[GW (G0W0 from r²SCAN)] B-Ta2O5 [C2/c], -4.5% uniaxial strain along [100]: computed minimum direct band gap = 5.188 eV [experimental value: unstrained Ta2O5 (Amm2): band gap = 4.0 eV (powder, diffuse reflectance)]
[HISS] monoclinic YLaO3 [P2/c]: computed minimum direct band gap = 6.248 eV
[LDA] triclinic C4H5N3O5 [P-1], under biaxial strain of -2.4% in the (001) plane: computed minimum direct band gap = 2.567 eV
[r²SCAN+SOC] monoclinic TaLa2LiO6 [P2_1/c], [100], [010] shear strain component = +1.2%: computed minimum direct band gap = 4.519 eV
[GW (G0W0 from r²SCAN)] rhombohedral Ba3Te2O9 [R-3m]: computed minimum direct band gap = 1.873 eV
[r²SCAN+D3(BJ)] C9H8ClNO3 [P-1], at 6 GPa (remark: doubtful: the cell isn't fully relaxed): computed minimum direct band gap = 3.014 eV
[GW (G0W0 from r²SCAN)] GaAlPAs [Pmm2], at 1.5 GPa: computed minimum direct band gap = 2.222 eV
[PBE0] orthorhombic ordered MgS0.6Se0.4 [Immm]: computed minimum direct band gap = 3.603 eV
[DD-r²SCANH] tetragonal Sr2AgLiTe2F2 [P-4m2]: computed minimum direct band gap = 3.574 eV
[HSE12] triclinic ordered Cs0.4Na0.2Li0.4Br [P1], -1.5% strain applied along the [100] axis: computed minimum direct band gap = 5.828 eV
[HSE06] orthorhombic Pb2GeO4 [Pmc2_1]: computed minimum direct band gap = 1.083 eV
[QSGW] BaAl2HfO6 [R32]: computed minimum direct band gap = 5.607 eV
[r²SCAN+D4] Te [Pnnm]: computed minimum direct band gap = 0.757 eV [experimental value: Te (P3121): band gap = 0.33 eV (0 K)]
[LC-ωPBE] monoclinic TiS3 [P2_1/m], [100], [010] shear strain component = +1.8%: computed minimum direct band gap = 5.832 eV [experimental value: TiS3 (P21/m): optical gap = 1.07 eV (at an unstated temperature, from the photocurrent's spectrum, on interconnected ribbons)]
[HSE06] tetragonal ordered CsTa0.25Nb0.75N2 [P-4]: computed minimum direct band gap = 2.714 eV, median ħω of optical transitions = 5.814 eV
[vdW-DF] alpha-HgS, [1-100], [11-20] shear strain component = +3%: computed minimum direct band gap = 0.716 eV [experimental value: unstrained HgS (α (cinnabar, hexagonal), P3121): band gap = 2.0 eV]
[LDA] monoclinic BaSiP2O8 [C2/m]: computed minimum direct band gap = 5.466 eV
[PBEsol] trigonal ordered GaSi0.5Ge0.5O3 [P31m], under 12 GPa: computed minimum direct band gap = 3.816 eV
[HSE06+D3] monoclinic PtTiZr2S8 [P2/m], +3.6% strain applied along the [010] axis: computed minimum direct band gap = 1.424 eV, E_strained − E_unstrained = 11.57 meV atom⁻¹, uniaxial stress (tension positive) = 4.903 GPa
[B3LYP] trigonal ordered Mg0.25Zn0.75Se0.5Te0.5 [P3m1]: computed minimum direct band gap = 1.961 eV
[PBEsol] rhombohedral ZnCd5MgTe7 [R3m], +2% strain applied along the [11-20] axis: computed minimum direct band gap = 0.699 eV
[PBEsol] rhombohedral Ba3SeO6 [R-3]: computed minimum direct band gap = 2.721 eV
[HSE06] orthorhombic Al3Bi2P3S3 [Pmm2]: computed minimum direct band gap = 0.653 eV
[r2SCAN] wurtzite CdS, -0.5% strain applied along the [1-100] axis: computed minimum direct band gap = 1.606 eV [experimental value: unstrained CdS (wurtzite, P63mc): band gap = 2.45 eV]
[r2SCAN] orthorhombic ordered GaP0.2As0.8 [Imm2], under biaxial strain of +1.5% in the (001) plane: computed minimum direct band gap = 0.966 eV [experimental value: unstrained GaP0.2As0.8 (alloy, F-43m): band gap = 1.62 eV (300 K)]
[PBEsol] orthorhombic H4Hg2N2BrCl [Pmm2], under biaxial strain of +1.2% in the (001) plane: computed minimum direct band gap = 2.466 eV
[HSE06] Ga6AsP5 [C222]: computed minimum direct band gap = 2.209 eV
[ωB97X] hexagonal GaYCO [P6_3mc]: computed minimum direct band gap = 8.093 eV, median ħω of optical transitions = 11.74 eV
[HSE06@PBE] quartz (SiO2) [P3_221]: computed minimum direct band gap = 8.091 eV [experimental value: SiO2 (P42/mnm): optical gap = 8.75 eV (single crystal, 290 K, optical absorption threshold)]
[HSE06+D3(BJ)] monoclinic Pt2TiSe6 [C2/m], lattice parameters set to SnPt2Se6 values: computed minimum direct band gap = 0.916 eV
[LDA] trigonal ordered Mg0.5Cd0.5Se [P-3m1]: computed minimum direct band gap = 0.482 eV
[QSGW] trigonal GaBN2 [P3m1]: computed minimum direct band gap = 5.561 eV